First-principles data

As measured, BeS (F-43m) has a bulk modulus of 105 GPa. Within DFT-PBEsol, zinc-blende beryllium monosulfide is found to have a bulk modulus of 98 GPa.
delafossite AgInO2 (space group R-3m) (+1% biaxial strain in the (0001) plane) was studied in SCAN (remark: doubtful), where its hole mass (harmonic mean over directions) equals 1.276 m_e.
Experimentally, TiO2 (anatase, I41/amd) at ambient pressure has a band gap of 3.3 eV (approximate value). Within DFT (LDA), anatase TiO2 (space group I41/amd) (at 7.5 GPa) is found to have a theoretical band gap of 1.92 eV.
In the lab, unstrained ZrC (cubic, Fm-3m) shows a resistivity of 43 μΩ cm. rock-salt ZrC (space group Fm-3m) (+1.5% biaxial strain in the (001) plane) was studied in DFT-r2SCAN, where its resistivity at 300 K equals 20.5 μΩ cm.